DFT results

compound; symmetry; system; theory; remark; result; observed
half-Heusler LiCdP; -; -; DFT (r2SCAN); -; volume per atom 18.8 A^3/atom; -
ordered PtS0.5Se1.5; Cm; at 4 GPa; HSE06+D3(BJ); -; calculated energy gap 0.00 eV; -
Sc6Sn2C; Fm-3m; -; DFT (r2SCAN); without LO-TO splitting; maximum zone-center phonon frequency (no LO-TO splitting) 507 cm⁻¹; -
WCo5; P-62m; -; EAM (force field); without LO-TO splitting; maximum zone-center phonon frequency (no LO-TO splitting) 308 cm⁻¹; -
Li3Ti3Ir3Sn2Si; Imm2; -; DFT (PBEsol); doubtful; conduction-band effective mass 0.90 mₑ; -
scheelite-type SrMoO4; I41/a; -0.75% biaxial strain in the (001) plane; DFT (r2SCAN); -; "lowest optical-branch frequency at the BZ center (negative for an imaginary mode) 93.77 cm⁻¹; orientationally averaged electronic relative permittivity εr,∞ 3.475; static refractive index n(0) averaged over directions 1.864; extraordinary minus ordinary refractive index 0.005"; unstrained SrMoO4 (I41/a): refractive index = 1.91 (at 589 nm)
NaFeI4; I-4; -; PBEsol+SOC; not the ground state; net spin moment 0.82 μB/atom; -
CaAg2; Imma; +1.5% biaxial strain in the (010) plane; MACE-MPA-0 (machine-learned potential); without LO-TO splitting; maximum zone-center phonon frequency (no LO-TO splitting) 170 cm⁻¹; -
Sc4RuIr3; Im-3m; -; revTPSS; -; density of states N(E) averaged over approximately EF ± 0.4 eV 0.313 states/eV per atom; -
Ti4ZrN4; I4/m; -4.5% biaxial strain in the (001) plane; DFT (PBEsol); -; "E(ε) − E(0) 79.58 meV per atom; direction-averaged in-plane stress σip (positive for tension) -27.99 GPa"; -
ordered GaTe0.5Se0.5; P-6m2; -; HSE06+D3; -; lowest optical-branch frequency at the BZ center (negative for an imaginary mode) 13.27 cm⁻¹; -
BaCu2Sn; R-3m; -; hybrid DFT (HSE06); -; volume per atom 25.3 A^3/atom; -
CsTaOI3Br; P1; -; SevenNet-l3i5+D3(BJ) (machine-learned potential); without LO-TO splitting; maximum zone-center phonon frequency (no LO-TO splitting) 457 cm⁻¹; -
SnPbSi; P-3m1; -; AM05; -; volume per atom 31.6 A^3/atom; -
TaRuNiCu; Pmmm; -2.4% biaxial strain in the (001) plane; DFT (PBEsol); -; lowest optical-branch frequency at the BZ center (negative for an imaginary mode) 140.9 cm⁻¹; -
CaPtN; P42/mmc; -; optB86b-vdW; -; density of states N(E) averaged over approximately EF ± 0.2 eV 0.321 states/eV per atom; -
ordered Hf0.5Zr0.5Ni; Amm2; -; vdW-DF-cx; -; E_f -0.51 eV/atom; -
Ti2Co; I4/mmm; -; DFT (LDA); -; volume per atom 13.3 A^3/atom; Ti2Co (Fd-3m): volume = 12.70 Å³/atom (diffraction)
ordered NaIn0.5Ga0.5H2; Amm2; +2.4% uniaxial strain along [001]; DFT (r2SCAN); -; "a 4.553 Å; b-axis length 4.978 Å; lattice parameter c 11.61 Å; mass density 2.961 g/cm³; average nearest-neighbor distance 1.904 Å; min. Na–1NN distance 2.434 Å"; -
ordered BaSe0.25Te0.75; Pmmm; -2.4% biaxial strain in the (001) plane; DFT (r2SCAN); -; "a 4.795 Å; b-axis length 6.808 Å; lattice parameter c 10.04 Å; mass density 5.125 g/cm³; average nearest-neighbor distance 3.394 Å; min. Te–1NN distance 3.404 Å"; -
Ag3Pd5Ni2; Pm; -; SevenNet-0 (machine-learned potential); -; "transverse elastic wave velocity in the polycrystal 1.842 km/s; Debye temperature derived from elastic moduli 249.4 K"; -
CdSiAs2; I-42d; on the lattice of ZnSiAs2; SCAN; -; calculated energy gap 1.51 eV; unstrained CdSiAs2 (chalcopyrite, I-42d): band gap = 1.55 eV (at Γ)
SrCaPt2Ga4; Amm2; -; hybrid DFT (HSE06); -; density of states N(E) averaged over approximately EF ± 0.2 eV 0.377 states/eV per atom; -
Sr4Sb2O; I4mm; -2% uniaxial strain along [001]; TASK; -; calculated Eg^dir 2.135 eV; -